Computed values

B2 ScCd (Pm-3m) / PBEsol, fully quasi-harmonic / mean linear thermal expansion at 300 K in the full quasi-harmonic approximation by PBEsol 13.4 10⁻⁶/K
KTaB2O6 (Pmn2_1) / DFT (r2SCAN) / magnetic moment 0.00 μB per atom
RbAu(SeO4)2 (C2/m) / r2SCAN+rVV10 / change of the mean refractive index with pressure 22.78 10⁻³ per GPa / largest stress-optic coefficient 18.43 per TPa / largest acousto-optic figure of merit for longitudinal sound 29.7 10⁻¹⁵ s³/kg / largest Brillouin figure n⁷p²/ρv 363.9 10⁻⁹ m² s/kg
Rb2CaMg(BO3)2 (P-3m1) / hybrid DFT (HSE06) (remark: without LO-TO splitting) / highest zone-center phonon 1175 cm⁻¹
SrZnSb2 (P4/nmm) / DFT (PBEsol) / volume 26.6 Å³ per atom; vs measured: SrZnSb2 (Pnma): volume = 28.08 Å³/atom (diffraction)
YMgPd2As2 (P6_3/mmc) / DFT (r2SCAN) / magnetic moment 0.00 μB per atom
Ta3WBC3 (Cmcm) / r2SCAN+rVV10 / volume 10.9 Å³ per atom
LuRh2Sn (I4/mmm) / DFT (r2SCAN) / density 11.95 g/cm³ / cohesive energy 5.50 eV/atom / states at Fermi level 0.309 per eV per atom
Cr2AlC MAX phase (P6_3/mmc) / a learned potential, at 300 K with vibrations, on a structure that the potential relaxed and DFT didn't / volume at 300 K with vibrations by a learned potential 11.23 Å³ per atom
Li2MgZrF8 (I-4), wavelength: 532 / at 532 nm, LDA carried to HSE06's gap by Miller's rule / largest phase-matched effective d at 532 nm 0.00 pm/V / phase-matched d²/n³ at 532 nm 0.00 pm²/V² / powder's d at 532 nm 0.15 pm/V / largest d for like polarisations at 532 nm 0.21 pm/V
ThCr2Si2-type SrPd2Sb2 / DFT (r2SCAN) / volume 23.8 Å³ per atom
Cs2AuScI6 (P4/mmm) / r2SCAN+rVV10 / volume 40.4 Å³ per atom